Relaxed structures from a DFT study of Sc on Hf's site in HfZrO4 (Cmmm)

They can include metastable forms and reference structures, such as a clean host or a free molecule. Learned potentials proposed many of the starting structures, and made any amorphous part.

A periodic cell (Hf11O48ScZr12, charge +1), relaxed in r2SCAN with forces of up to 0.26 eV/Å left:
72
Lattice="6.855 -6.8707 0 -6.855 -6.8707 0 0 0 -9.7154" pbc="T T T"
O -1.281 -10.294 -9.669
O -4.795 -6.858 -9.711
O 4.754 -6.871 -9.712
Zr 0.222 -10.07 -8.195
O -3.366 -9.01 -8.063
O 3.391 -9.008 -8.129
O -0.044 -8.11 -8.085
Zr -3.463 -6.884 -8.117
Zr 3.436 -6.896 -8.111
O -0.009 -5.476 -8.122
O -3.416 -4.76 -8.108
O 3.397 -4.779 -8.132
Zr 0.01 -3.347 -8.122
O -0.011 -1.218 -8.06
O -0.599 -11.881 -7.377
O -1.24 -10.739 -6.631
O 1.396 -10.239 -6.492
O -4.832 -6.824 -6.504
O -2.103 -6.822 -6.489
Hf -0.029 -6.755 -6.478
O 2.044 -6.848 -6.493
Hf 3.334 -3.516 -6.505
Hf -3.378 -3.45 -6.488
O -1.318 -3.408 -6.49
O 1.344 -3.443 -6.484
O 4.718 -6.975 -6.447
Hf 6.793 -6.914 -6.381
O -3.332 -9.018 -4.949
O 3.42 -9.009 -4.855
O -0.049 -8.219 -4.933
Zr -3.442 -6.88 -4.875
Zr 3.365 -6.903 -4.853
O -3.428 -4.763 -4.867
O 3.424 -4.778 -4.863
O -0.023 -1.324 -4.851
O 0.023 -12.399 -4.808
Zr 0.17 -10.314 -4.808
O -0.003 -5.543 -4.823
Zr -0.011 -3.454 -4.844
Hf -3.382 -10.303 -3.271
O -1.3 -10.299 -3.296
O -4.787 -6.906 -3.259
O -2.105 -6.893 -3.259
O 4.747 -6.874 -3.255
O 1.389 -3.418 -3.28
O 1.38 -10.303 -3.207
Hf -0.034 -6.958 -3.242
O 2.045 -6.918 -3.226
Hf 6.826 -6.842 -3.226
O -1.31 -3.45 -3.237
Hf -3.368 -3.441 -3.236
O -0.002 -5.555 -1.67
O -0.003 -1.381 -1.713
O -0.023 -12.434 -1.633
Zr -0.058 -10.361 -1.629
O -3.384 -8.995 -1.631
O 3.461 -8.997 -1.623
O -0.029 -8.211 -1.593
Zr -3.47 -6.88 -1.62
Zr 3.429 -6.879 -1.61
O -3.39 -4.773 -1.638
O 3.466 -4.748 -1.638
Zr 0.09 -3.464 -1.645
Sc -0.028 -0.188 -0.157
O 1.395 -10.359 -0.068
Hf -3.371 -10.307 -0.007
O -2.098 -6.86 -0.009
O 2.055 -6.88 -0.006
Hf -0.023 -6.793 -0.036
Hf -3.35 -3.461 -0.028
O -1.294 -3.406 -0.027
O 1.385 -3.382 0

A periodic cell (Hf23O96ScZr24, charge +1), relaxed in r2SCAN:
144
Lattice="-13.71 0 0 -6.855 -6.8707 9.7154 -6.855 6.8707 9.7154" pbc="T T T"
O -8.947 -0.001 0.001
Hf -6.86 -0.004 0.006
Zr -10.317 0.005 1.607
Zr -3.411 -0.032 1.614
O -8.963 0.007 3.245
Hf -6.877 0.004 3.235
O -4.796 0.008 3.235
O -11.687 0.082 3.225
O -15.837 -0.095 3.291
Hf -13.768 -0.037 3.365
O -6.853 -1.328 4.849
Zr -13.709 -3.438 4.868
O -10.296 -2.097 4.851
O -3.448 -2.137 4.865
O -13.721 -1.311 4.904
Zr -10.312 0.015 4.852
Zr -3.482 -0.033 4.869
O -6.858 1.316 4.865
O -17.132 2.089 4.862
O -10.292 2.13 4.862
Zr -13.558 3.429 4.935
Zr -6.859 3.426 4.872
O -13.682 1.336 4.954
Hf -17.129 -3.446 6.478
O -15.038 -3.425 6.488
O -12.348 -3.421 6.474
Hf -10.275 -3.422 6.471
O -8.195 -3.422 6.452
O -5.504 -3.439 6.476
O -15.806 -0.008 6.485
Hf -13.726 0.008 6.547
O -11.637 -0.01 6.498
O -8.95 0.002 6.465
Hf -6.872 -0.04 6.473
O -4.794 -0.018 6.505
Hf -17.091 3.429 6.465
O -15.009 3.437 6.46
O -12.325 3.447 6.514
Hf -10.225 3.445 6.492
O -8.174 3.415 6.478
O -5.473 3.437 6.45
O -6.865 -5.555 8.041
O -6.848 5.507 7.98
O -13.7 -5.558 8.089
O -17.109 -4.765 8.089
O -10.25 -4.748 8.093
Zr -6.885 -3.481 8.057
Zr -13.665 -3.448 8.089
O -17.122 -2.121 8.102
O -10.245 -2.117 8.108
O -13.706 -1.334 8.13
O -6.866 -1.32 8.126
Zr -17.138 -0.007 8.104
Zr -10.281 -0.003 8.097
O -13.712 1.326 8.134
O -6.854 1.335 8.071
O -17.122 2.118 8.094
O -10.26 2.111 8.1
Zr -13.722 3.436 8.136
Zr -6.804 3.43 8.088
O -17.125 4.754 8.085
O -10.257 4.759 8.101
O -13.714 5.537 8.104
Sc -6.874 6.71 9.544
O -18.499 -6.819 9.723
O -8.947 -6.85 9.724
O -19.171 -3.492 9.667
Hf -17.065 -3.449 9.701
O -15.02 -3.449 9.712
O -12.323 -3.431 9.722
Hf -10.224 -3.444 9.721
O -18.493 0.013 9.724
O -15.79 -0.006 9.726
Hf -13.704 -0.011 9.745
O -11.62 -0.021 9.727
O -8.93 0.015 9.72
Hf -6.861 0.088 9.688
Hf -17.129 3.445 9.715
O -15.052 3.443 9.729
O -12.354 3.437 9.718
Hf -10.266 3.429 9.716
O -19.211 3.492 9.722
O -8.173 3.486 9.707
O -11.633 6.852 9.716
O -8.13 -3.43 9.756
Zr -20.353 -3.2 11.238
O -13.717 -5.547 11.331
O -10.304 -4.783 11.319
O -17.131 -4.744 11.34
Zr -13.691 -3.448 11.314
O -17.163 -2.113 11.315
O -13.7 -1.34 11.342
Zr -17.134 0.013 11.34
Zr -10.274 -0.011 11.341
O -13.703 1.322 11.34
O -20.557 1.399 11.33
O -17.14 2.123 11.332
O -10.265 2.102 11.333
Zr -13.696 3.438 11.348
Zr -20.563 3.543 11.34
O -10.277 4.739 11.337
O -17.147 4.768 11.337
O -13.719 5.546 11.337
O -10.199 -2.145 11.377
O -20.588 -1.236 11.353
O -20.573 5.684 11.383
O -21.163 -5.008 12.061
O -21.798 -3.88 12.821
Hf -10.372 -3.515 12.939
O -15.032 -3.433 12.943
O -22.629 0.042 12.949
Hf -13.704 -0.011 12.949
O -12.349 3.432 12.949
O -12.355 -3.465 12.954
O -19.178 -3.355 12.957
Hf -17.089 -3.422 12.956
O -18.488 0.017 12.957
O -15.791 -0.008 12.952
O -11.615 -0.028 12.958
Hf -20.56 0.112 12.969
Hf -17.132 3.444 12.954
O -15.051 3.443 12.953
Hf -10.271 3.417 12.956
O -21.898 3.467 12.962
O -19.221 3.47 12.962
O -23.866 -2.158 14.504
O -20.601 -1.337 14.526
O -13.703 1.329 14.542
O -17.112 -2.109 14.584
O -13.707 -1.337 14.551
Zr -23.965 -0.018 14.575
Zr -17.136 0.008 14.584
O -20.558 1.339 14.609
O -23.969 2.096 14.575
O -17.136 2.124 14.573
Zr -13.688 3.438 14.556
O -22.642 -0.014 16.201
Hf -20.57 -0.031 16.206
O -18.489 -0.015 16.192
O -15.792 0.006 16.183
Hf -13.71 0.023 16.152
O -11.618 -0.022 16.165
Zr -24.022 0 17.822
Zr -17.123 0.005 17.827

A periodic cell (Hf11O48ScZr12, charge +1), relaxed in HSE06 with forces of up to 0.33 eV/Å left:
72
Lattice="6.855 -6.8707 0 -6.855 -6.8707 0 0 0 -9.7154" pbc="T T T"
O -1.269 -10.291 -9.683
O -4.79 -6.857 -9.709
O 4.749 -6.87 -9.71
Zr 0.21 -10.068 -8.195
O -3.37 -9.005 -8.066
O 3.391 -9 -8.126
O -0.042 -8.12 -8.089
Zr -3.465 -6.884 -8.116
Zr 3.435 -6.894 -8.112
O -0.009 -5.474 -8.119
O -3.42 -4.768 -8.107
O 3.387 -4.784 -8.129
Zr 0.008 -3.351 -8.124
O -0.008 -1.221 -8.07
O -0.607 -11.859 -7.395
O -1.22 -10.751 -6.641
O 1.38 -10.237 -6.493
O -4.818 -6.827 -6.503
O -2.112 -6.829 -6.489
Hf -0.026 -6.763 -6.476
O 2.058 -6.848 -6.488
Hf 3.322 -3.511 -6.505
Hf -3.381 -3.448 -6.488
O -1.308 -3.408 -6.491
O 1.331 -3.436 -6.486
O 4.713 -6.97 -6.45
Hf 6.795 -6.921 -6.381
O -3.337 -9.012 -4.944
O 3.42 -9.002 -4.854
O -0.048 -8.232 -4.927
Zr -3.438 -6.879 -4.875
Zr 3.371 -6.902 -4.854
O -3.427 -4.77 -4.866
O 3.427 -4.782 -4.868
O -0.02 -1.332 -4.853
O 0.032 -12.4 -4.809
Zr 0.168 -10.323 -4.811
O -0.005 -5.537 -4.83
Zr -0.011 -3.454 -4.844
Hf -3.381 -10.304 -3.27
O -1.284 -10.305 -3.29
O -4.771 -6.904 -3.258
O -2.114 -6.891 -3.258
O 4.739 -6.876 -3.253
O 1.374 -3.422 -3.278
Hf -0.024 -13.714 -3.22
O 1.366 -10.308 -3.22
Hf -0.032 -6.955 -3.243
O 2.061 -6.913 -3.231
Hf -3.37 -3.441 -3.237
O -1.3 -3.446 -3.243
O -0.001 -5.544 -1.667
O 0 -1.378 -1.693
O -0.022 -12.432 -1.62
Zr -0.048 -10.364 -1.629
O -3.39 -8.989 -1.633
O 3.46 -8.99 -1.624
O -0.023 -8.216 -1.597
Zr -3.471 -6.881 -1.618
Zr 3.434 -6.877 -1.611
O -3.393 -4.777 -1.636
O 3.465 -4.754 -1.639
Zr 0.083 -3.454 -1.644
O 1.38 -10.356 -0.051
Sc -0.027 -0.184 -0.147
Hf -3.371 -10.31 -0.009
O -2.111 -6.859 -0.009
O 2.07 -6.88 -0.009
Hf -0.022 -6.791 -0.039
Hf -3.351 -3.46 -0.023
O -1.286 -3.406 -0.022
O 1.369 -3.386 -0.002

A periodic cell (Hf11O48ScZr12, charge +1), relaxed in DD-RSH-CAM with forces of up to 0.19 eV/Å left:
72
Lattice="6.855 -6.8707 0 -6.855 -6.8707 0 0 0 -9.7154" pbc="T T T"
O -1.271 -10.284 -9.693
O -4.775 -6.865 -9.712
O 4.743 -6.874 -9.714
Zr 0.199 -10.067 -8.192
O -3.376 -9.007 -8.068
O 3.404 -9.002 -8.126
O -0.034 -8.114 -8.089
Zr -3.464 -6.882 -8.118
Zr 3.438 -6.894 -8.117
O -0.008 -5.475 -8.116
O -3.419 -4.764 -8.109
O 3.389 -4.783 -8.127
Zr 0 -3.356 -8.126
O -0.009 -1.218 -8.07
O -0.607 -11.841 -7.374
O -1.213 -10.75 -6.633
O 1.376 -10.23 -6.491
O 4.712 -6.96 -6.45
O -4.81 -6.83 -6.503
O -2.115 -6.837 -6.488
Hf -0.021 -6.766 -6.476
O 2.067 -6.849 -6.488
Hf 3.311 -3.51 -6.506
Hf -3.385 -3.445 -6.487
O -1.306 -3.408 -6.49
O 1.321 -3.435 -6.486
Hf 6.796 -6.923 -6.38
O -3.353 -9.014 -4.938
O 3.425 -9.002 -4.852
O -0.04 -8.225 -4.923
Zr -3.435 -6.878 -4.874
Zr 3.375 -6.902 -4.853
O -3.427 -4.768 -4.867
O 3.423 -4.78 -4.871
O -0.022 -1.329 -4.854
O 0.036 -12.404 -4.806
Zr 0.165 -10.322 -4.81
O -0.008 -5.539 -4.835
Zr -0.017 -3.457 -4.842
Hf -3.385 -10.306 -3.269
O -1.284 -10.308 -3.284
O -4.764 -6.9 -3.256
O -2.115 -6.892 -3.26
O 4.74 -6.874 -3.252
O 1.364 -3.431 -3.279
Hf -0.018 -13.714 -3.216
O 1.362 -10.312 -3.225
Hf -0.026 -6.952 -3.243
O 2.07 -6.906 -3.232
Hf -3.371 -3.443 -3.236
O -1.299 -3.45 -3.244
O -0.001 -5.549 -1.663
O 0.003 -1.387 -1.701
O -0.017 -12.431 -1.625
Zr -0.048 -10.365 -1.629
O -3.399 -8.993 -1.634
O 3.457 -8.991 -1.627
O -0.018 -8.209 -1.6
Zr -3.465 -6.883 -1.62
Zr 3.436 -6.877 -1.611
O -3.398 -4.777 -1.635
O 3.46 -4.752 -1.636
Zr 0.081 -3.458 -1.647
Sc -0.022 -0.194 -0.154
Hf -3.379 -10.308 -0.009
O 1.373 -10.347 -0.046
O -2.11 -6.86 -0.009
O 2.078 -6.877 -0.009
Hf -0.018 -6.79 -0.038
Hf -3.356 -3.457 -0.028
O -1.285 -3.409 -0.024
O 1.357 -3.393 -0.003
